Simulation summary

3R-niobium(IV) sulfide, 4 GPa by rev-vdW-DF2 -> density of states within about 0.2 eV of the Fermi level 0.889 states/eV per atom, mean Fermi velocity 2.508 10⁵ m/s
tetragonal Zr4VC4 in I4/m by r2SCAN meta-GGA -> volume 13.6 Å³ per atom
cubic LiLuNiGe in F-43m by optB86b-vdW -> volume 14.8 Å³ per atom
monoclinic ScAg3As2O8 in C2/m by DD-PBE0 -> theoretical smallest direct gap 3.294 eV
triclinic C14H6Mn2O6 in P-1, 6 GPa by r2SCAN+rVV10 -> volume 9.2 Å³ per atom [observed: C14H6Mn2O6 (P-1) at ambient pressure: volume 12.14 Å³/atom (150 K, diffraction)]
Mg4ZnTe5 in R-3m by HSE06 hybrid DFT -> theoretical smallest direct gap 0.904 eV
Mn2Pt3Ni3 in P1 by PET-OMat-S (machine-learned potential) (remark: doubtful) -> formation energy -0.07 eV per atom
TiCu2Al in P63/mmc by LAK (remark: doubtful: it includes the strain energy of another functional's geometry) -> formation energy -0.22 eV per atom
Co3AgAu3 in I4mm by PET-OMat-S (machine-learned potential) -> bulk modulus 136 GPa
tetragonal Sc2Ni9Ga in P4/mmm, -1.2% equibiaxial strain in (001) by DFT-LDA (remark: doubtful) -> energy relative to the unstrained cell 2.153 meV/atom, mean in-plane stress, positive in tension -2.603 GPa
cubic Gd3SnC in Pm-3m, using the Gd3SnO cell parameters by HSE06 hybrid DFT -> density of states within about 0.2 eV of the Fermi level 0.242 states/eV per atom, spin polarisation near the Fermi level 36.64 %, largest spin moment on one atom 6.980 μB
Hf2Zr2C3O in R-3m, at 5 GPa by HSE06 hybrid DFT -> volume 12.2 Å³ per atom
monoclinic SrCaIrGaO6 in Cm, uniaxial [001] strain of +2% by rMS-RPBEl -> net magnetic moment 0.20 μB per atom
MgFe3O4 in Pm-3m, spins up-up-down by WC -> density of states within about 0.2 eV of the Fermi level 1.178 states/eV per atom, spin polarisation near the Fermi level -7.34 %, largest spin moment on one atom 3.360 μB, energy relative to the parallel start 188.8 meV per Fe atom
orthorhombic Fe5Pt6Co in Cmmm by WC -> density of states within about 0.4 eV of the Fermi level 0.822 states/eV per atom, spin polarisation near the Fermi level -44.48 %, largest spin moment on one atom 3.054 μB
CaIr2Ga2 in P4/mbm by PET-MAD-S 1.6 (machine-learned potential) -> formation energy -0.60 eV per atom
monoclinic CaFeRhP2 in C2 by HSEsol -> theoretical band gap 0.00 eV
Ti5SSe9 in P3m1 by DFT-LDA (remark: doubtful: it includes the strain energy of another functional's geometry) -> formation energy -1.16 eV per atom
tetragonal PtNi2CuCo4 in P4mm by vdW-DF-cx -> net magnetic moment 1.05 μB per atom
monoclinic ordered Ba1.5Sr1.25Ca0.25Mg in C2/m by DFT (PBEsol) -> density of states within about 0.4 eV of the Fermi level 1.275 states/eV per atom
MnRh2Ga in Fm-3m by r2SCAN meta-GGA -> bulk modulus 194 GPa
rhombohedral AgCu in R-3m, under uniaxial strain of +1.5% in the [0001] direction, other dimensions fixed by r2SCAN meta-GGA -> mean distance to the nearest neighbour 2.735 Å, shortest distance from Ag to its first shell of neighbours 2.735 Å, longest distance from Ag to its first shell of neighbours 2.777 Å
tetragonal dinickel germanide in P4/nmm, -2% equibiaxial strain in (001) by MACE-MPA-0 (machine-learned potential) -> energy relative to the unstrained cell 7.945 meV/atom, mean in-plane stress, positive in tension -5.258 GPa
trigonal ordered LiCNTe0.5Se0.5 in P3m1 by SCAN0 -> theoretical smallest direct gap 4.895 eV